First-principles data

Compound & Symmetry & System & Functional & Remark & Result & experimental value \\
\hline
monoclinic In$_2$Zn$_5$TeSe$_7$ & Cm, no. 8 & - & HSE06 & - & formation energy referenced to the I$\bar{4}$m2 phases of Zn$_5$In$_2$Se$_8$ and Zn$_5$In$_2$Te$_8$ 8.835 meV per atom & - \\
BaPdCl4 & Pbcn & Ga substituting for Pd, 1 in 4 & PBEsol & - & total magnetization of the cell 1 μB; largest on-site spin moment 0.466 μB & - \\
WCl4 & C2/m & neutral Cl interstitial, 40-atom cell & r2SCAN+rVV10 & - & calculated largest spacing between adjacent energy levels near the Fermi level 0.310 eV; calculated energy gap between occupied and unoccupied states 0.178 eV & - \\
monoclinic W$_3$NbSe$_5$Te$_3$ & Cm, no. 8 & neutral v$_\text{Se}$ (site 1 of 5), 24-atom supercell & r2SCAN+rVV10 & - & average outward breathing displacement of the defect's nearest neighbours -0.148 Å; largest host-atom relaxation distance 0.224 Å & - \\
monoclinic Ga$_3$In$_2$P$_3$As$_2$ & Cm, no. 8 & Cd$_\text{Ga}$ (site 2 of 3), 1 of 9 replaced & PET-OMAD-S+D3(BJ) (machine-learned potential) & - & substitution energy 0.98 eV & - \\
TiPt6Ga & P4/mmm & neutral Pt vacancy (next to 4 Ga and 8 Pt), 32-atom cell & r2SCAN & - & average outward breathing displacement of the defect's nearest neighbours -0.060 Å; largest host-atom relaxation distance 0.111 Å & - \\
cubic GdMg$_3$ & Fm$\bar{3}$m, no. 225 & neutral v$_\text{Mg}$ (next to 4 Gd and 4 Mg), 32-atom host supercell, Mg-rich regime & PBEsol & not the ground state & formation energy E$_f$ 1.06 eV & - \\
CoCuIn & Cmcm & Sn substituting for In, 1 in 8 & HSE06 & - & electronic density of states near the Fermi level (within about 0.4 eV) 0.272 states/eV per atom; total magnetization of the cell 0.013 μB; largest on-site spin moment 1.954 μB & - \\
tetragonal AuTi$_2$ & I4/mmm, no. 139 & neutral H$_\text{i}$, 27-atom host supercell, Ti-rich regime & r2SCAN+SOC & doubtful: it includes the strain energy of another functional's geometry & formation energy E$_f$ -0.56 eV & - \\
3R-WS$_2$ & R3m, no. 160 & free-standing 2D crystal, 1 monolayer & HSE06+D3(BJ) & - & calculated band gap 2.33 eV & WS2 (R3m): optical gap 2.12 eV (nanostructure, 1 layer, 12 K, reflection contrast) \\
CoPtNiCuAl4 & I4mm & - & PBEsol+DMFT & - & calculated band gap 0.00 eV & - \\
ScAsTe & P4/nmm & P substituting for As, 1 in 8 & HSE06 & - & electronic density of states near the Fermi level (within about 0.4 eV) 0.250 states/eV per atom & - \\
hexagonal Cu$_3$Co$_2$Zr$_3$(10$\bar{1}$0) surface & P$\bar{6}$2m, no. 189 & 5.7 Å slab & HSE06 & doubtful: it includes the strain energy of another functional's geometry & surface energy per unit area 2.20 J/m^2 & - \\
orthorhombic ordered Hf$_{0.25}$Zr$_{0.75}$Co & Pmmm, no. 47 & neutral v$_\text{Hf}$, 32-atom supercell & r2SCAN & - & electronic density of states near the Fermi level (within about 0.4 eV) 0.901 states/eV per atom & - \\
monoclinic ordered Sn$_{0.6}$Ge$_{0.4}$ & C2, no. 5 & - & PBEsol & - & electronic density of states near the Fermi level (within about 0.4 eV) 0.118 states/eV per atom & - \\
tetragonal HfSrO$_3$ & I4/mcm, no. 140 & In$_\text{Sr}$, 1 of 8 replaced & TM & doubtful: it includes the strain energy of another functional's geometry & substitution energy 5.37 eV & - \\
L21 AlPd$_2$Ti & - & Sc$_\text{Ti}$, 1 of 8 replaced & HSE06 & - & electronic density of states near the Fermi level (within about 0.4 eV) 0.510 states/eV per atom & - \\
Zr2TaVNb12 & Imm2 & - & PBEsol & - & volume per atom 17.7 Å3/atom & - \\
ScPd2Ga & Fm-3m & (110) surface, 20.0 Å film & r2SCAN-L & - & electronic density of states near the Fermi level (within about 0.2 eV) 0.533 states/eV per atom & - \\
tetragonal Al$_3$Co$_2$Ti & P4/mmm, no. 123 & neutral v$_\text{Co}$, 24-site supercell, all Δμ = 0 relative to the elemental phases & PBEsol & - & formation energy E$_f$ 1.33 eV & - \\
orthorhombic Mo$_3$Nb$_2$Ti & Cmm2, no. 35 & - & LDA & - & electronic density of states near the Fermi level (within about 0.2 eV) 1.018 states/eV per atom & - \\
BaNiO2 & Cmcm & - & rMS-RPBEl & - & calculated largest spacing between adjacent energy levels near the Fermi level 0.988 eV; calculated energy gap between occupied and unoccupied states 0.988 eV & - \\
cubic Al$_3$Np & Pm$\bar{3}$m, no. 221 & neutral Np$_\text{Al}$, 32-atom supercell & r2SCAN & doubtful: the moment doesn't fit the electron count, so bands are partly filled on this k-mesh & total magnetization of the cell 2.59 μB; largest on-site spin moment 3.753 μB & - \\
rhombohedral TaBiSn$_2$O$_6$ & R3, no. 146 & - & HSE06 & - & calculated largest spacing between adjacent energy levels near the Fermi level 2.906 eV; calculated energy gap between occupied and unoccupied states 2.906 eV & - \\